Computed values

## lanthanum orthotellurate (La2TeO6) (P2/c, No. 13)
DFT (r2SCAN) results
computed least direct gap: 3.07 eV
experiment: La2TeO6 (P212121): optical gap = 4.3 eV (roughly, at an unstated temperature, from a diffuse-reflectance Tauc plot, on a powder)

## indium monophosphide (InP) (Pa-3, No. 205)
DFT (PBEsol) results
volume: 23 Å³ per atom
experiment: InP (F-43m): volume = 25.41 Å³/atom (diffraction)

## ordered Cu2Se2.5S0.5 (Pmmn, No. 59)
DFT (r2SCAN) results
bulk modulus: 72 GPa

## SnMgP2 (Pna21, No. 33)
hybrid DFT (HSE06) results
net magnetic moment: 0.0 μB per atom

## Ag4PbMg7Ga4Se16 (P-4)
HSEsol results
formation energy: -0.9 eV per atom

## Cr4GaB4 (Pmmn), (001) surface
RPBE results
adsorption energy of H by RPBE: -0.29 eV
adsorption energy of S by RPBE: -0.87 eV
adsorption energy of H less that of S by RPBE: 0.59 eV

## SnHgCu2Se3S (Cm, No. 8)
r2SCAN+rVV10 results
remark: 36% if the elements aren't told apart
share of the equilibrium shape on its main form of face: 21 %

## SiO2 (P6222)
DFT (r2SCAN) results
net magnetic moment: 0.0 μB per atom

## CsSi2P3 (P-4m2, No. 115)
r2SCAN+rVV10 results
volume: 24 Å³ per atom

## BeBaTe2(110) surface (I-42d, No. 122)
r2SCAN+rVV10 results
surface energy: 0.4 J/m²

## Zn2Au2Ag (C2/m, No. 12)
DFT (r2SCAN) results
volume: 16 Å³ per atom

## Heusler FeCo2Si
DFT (r2SCAN) results
volume: 11 Å³ per atom

## CdCu2GeO4 (I-42m, No. 121)
r2SCAN+rVV10 results
density: 6.23 g/cm³
energy above competing phases: 175 meV/atom
cohesive energy: 4.22 eV/atom
states at Fermi level: 0.33 per eV per atom

## TiBa4Te2O12 (R-3m, No. 166)
DFT (r2SCAN) results
energy above competing phases: 80 meV/atom

## Fe3O2(BO3) (Pbam)
r2SCAN+U results
net magnetic moment: 0.0 μB per atom

## FeCo2Ga4 (I4/mmm), (112) surface
DFT (r2SCAN) results
surface energy: 1.5 J/m²